First-principles data

## wolframite-type manganese(II) tungstate
r2SCAN meta-GGA results
theoretical energy gap: 1.88 eV

## YbAgGe (P-62m, #189)
PBE+D3 results
G_iso: 37.1 GPa
polycrystalline Young's modulus E: 95.9 GPa
ν (polycrystalline): 0.293
elastic stiffness constant C11: 116 GPa
elastic stiffness constant C12: 47.2 GPa
elastic stiffness constant C13: 65.8 GPa
measured: C11 61.8 GPa (ZrNiAl type, single crystal, 4.2 K, ultrasonic phase comparison)

## diaspore (aluminum oxide hydroxide)
BEEF-vdW results
incompressibility: 133 GPa
measured: bulk modulus 145.3 GPa (ultrasonics by Haussühl)

## tetragonal BiOBr (P4/nmm), on the r2SCAN+rVV10 structure
PBE0 results
theoretical energy gap: 3.72 eV
measured: band gap 2.92 eV (experimental value quoted from Springer Materials)

## indium orthovanadate (InVO4) (Cmcm, #63)
GGA-PBE results
cell parameter a: 5.791 angstrom
cell length b: 8.697 angstrom
length of lattice vector c: 6.738 angstrom
measured: a = 5.758, b = 8.53, c = 6.587 Å (powder X-ray diffraction, on the paper's own axes)

## HoIr (Pm-3m, #221)
GGA-PBE results
mean atomic volume: 19.8 A^3/atom
measured: volume 19.36 Å³/atom (diffraction)

## CsCl-type caesium iodide
HSEsol results
remark: without LO-TO splitting
highest phonon wavenumber at q = 0 (without LO–TO splitting): 56 cm⁻¹
measured: highest zone-centre phonon 63.7 cm⁻¹ (give or take 1.7)

## pyrite-type SiAs2 (Pa-3)
DFT-LDA results
mean atomic volume: 17.9 A^3/atom
measured: volume 18.21 Å³/atom (diffraction)

## 1T-TiSe2 (P-3m1)
r²SCANh results
theoretical energy gap: 0.15 eV
measured: band gap 0.07 eV

## Gd5Si3 (P63/mcm, #193)
HSE06+D3 results
spin moment of gadolinium: 7.30 μ_B

## Bi2CdS4 (C2/m, #12)
r²SCANh results
cell parameter a: 13.146 angstrom
cell length b: 3.987 angstrom
length of lattice vector c: 14.952 angstrom
crystallographic angle β: 115.64 degrees
measured: a = 13.12, b = 3.986, c = 14.623 Å (single crystal, 296.2 K, single-crystal X-ray diffraction, on the paper's own axes)

## Na3AlF6 (P21/c)
PBE0 results
ion-clamped dielectric constant: 1.79

## antifluorite Mg2Sn (Fm-3m)
PBE0 results
G_iso: 34.9 GPa
polycrystalline Young's modulus E: 83.8 GPa
ν (polycrystalline): 0.199
elastic stiffness constant C11: 87.3 GPa
elastic stiffness constant C12: 25.9 GPa
elastic stiffness constant C13: 25.9 GPa
measured: shear modulus 34.2 GPa (Voigt average from measured stiffnesses), C11 82.4 GPa, C12 20.8 GPa

## calcite calcium carbonate (R-3c, #167)
optB88-vdW results
G_iso: 33.5 GPa
polycrystalline Young's modulus E: 88.5 GPa
ν (polycrystalline): 0.321
elastic stiffness constant C11: 160 GPa
elastic stiffness constant C12: 64.8 GPa
elastic stiffness constant C13: 60.4 GPa
measured: shear modulus 32 GPa (calcite, 298 K, polycrystalline average), Young's modulus 84 GPa (calcite, polycrystal, quasi-isotropic average), Poisson's ratio 0.316 (calcite, 298 K, Hill average of single-crystal stiffnesses, ultrasonic pulse), C11 144 GPa (calcite), C12 54.2 GPa (calcite, single crystal), C13 51.1 GPa (calcite)

## YbCl2 (Pbca)
SCAN results
mean atomic volume: 24.8 A^3/atom
measured: volume 25.61 Å³/atom (diffraction)

## chalcopyrite CdSnP2 (I-42d)
r²SCANh results
ion-clamped dielectric constant: 9.80
measured: electronic permittivity 10 (chalcopyrite, 300 K, unpolarized, infrared)

## URu2Si2 (I4/mmm, #139)
PBE+D3 results
mean atomic volume: 16.0 A^3/atom
measured: volume 16.40 Å³/atom (diffraction)

## K2EuSiSe5 (P21/c, #14)
rVV10 results
cell parameter a: 11.798 angstrom
cell length b: 9.876 angstrom
length of lattice vector c: 8.862 angstrom
crystallographic angle β: 90.10 degrees

## C15 CaAl2 (Fd-3m, #227)
B3LYP results
incompressibility: 53 GPa
measured: bulk modulus 47 GPa

## yttrium iron garnet (Y3Fe5O12) (Ia-3d, #230)
GGA-PBE results
spin moment of iron: 3.54 μ_B
measured: ordered moment 3.75 μB (garnet, for Fe, octahedral (a) site, polarized neutron diffraction)

## dolomite calcium magnesium dicarbonate
HSE06 hybrid DFT results
incompressibility: 95 GPa
measured: bulk modulus 94.1 GPa (dolomite, single crystal, high-pressure single-crystal X-ray diffraction)

## FeSi-type osmium monosilicide
r2SCAN meta-GGA results
mean atomic volume: 13.5 A^3/atom
measured: volume 13.22 Å³/atom (diffraction)

## Y-123 (Ba2YCu3O7) (Pmmm, #47)
HSEsol results
elastic stiffness constant C33: 172 GPa
elastic stiffness constant C44: 60.1 GPa
elastic stiffness constant C66: 103 GPa

## molybdenum(V) fluoride (MoF5) (C2/m, #12)
r²SCAN-L results
heat of formation: -2.58 eV atom⁻¹
measured: formation enthalpy -1387 kJ/mol (alkaline hydrolysis calorimetry)

## Mn2ZnAs2 (P-3m1)
HSE06 hybrid DFT results
spin moment of manganese: 4.25 μ_B

## europium(III) tungstate (Eu2W3O12) (C2/c, #15)
B3LYP results
magnetic moment: 0.71 μB/atom

## tantalum(III) chloride (TaCl3) (C2/m, #12)
B3LYP results
remark: it relaxed far from the starting structure
spin moment of tantalum: 0.00 μ_B

## spodumene (LiAlSi2O6)
HSE06+D3 results
theoretical smallest direct gap: 7.84 eV

## wurtzite aluminium nitride (P63mc, #186)
GGA-PBE results
G_iso: 120 GPa
polycrystalline Young's modulus E: 299 GPa
ν (polycrystalline): 0.242
elastic stiffness constant C11: 373 GPa
elastic stiffness constant C12: 127 GPa
elastic stiffness constant C13: 97.8 GPa
measured: shear modulus 131 GPa, Young's modulus 310 GPa (hexagonal), Poisson's ratio 0.24 (ceramic), C11 410.5 GPa (single crystal, 300 K), C12 140 GPa (hexagonal, single crystal, extracted by fitting measured SAW data, surface acoustic wave velocities), C13 100 GPa

## ZnB12O14(OH)10 (P21/c, #14)
optB88-vdW results
heat of formation: -2.06 eV atom⁻¹

## pyrochlore Sn2Ta2O7
r²SCAN+rVV10 results
cell parameter a: 10.600 angstrom
measured: a = 10.47 Å (diffraction)

## cubic rubidium calcium trifluoride
PBE+D3 results
incompressibility: 50 GPa
measured: bulk modulus 50 GPa (295 K, high-pressure neutron powder diffraction)